Computed values

Crystal & Symmetry & Theory & Result & experimental value \\
\hline
chalcopyrite ZnSiP2 & I-42d & SCAN & unit-cell edge length a 5.360 Å; lattice parameter c 10.440 Å & a = 5.401 Å (chalcopyrite, 298 K) \\
marcasite-type ruthenium diarsenide & - & revPBE & unit-cell edge length a 5.502 Å; unit-cell edge length b 6.264 Å; lattice parameter c 3.024 Å & a = 5.428, b = 6.183, c = 2.969 Å (diffraction, on the paper's own axes) \\